| Formula | Case | Functional | Calculated smallest direct gap [eV] | measured |
|---|---|---|---|---|
| rutile-type SiO2 | at 16 GPa | GW (G0W0@PBE) | 8.854 | SiO2 (P42/mnm) at ambient pressure: optical gap 8.75 eV (single crystal, 290 K, optical absorption threshold) |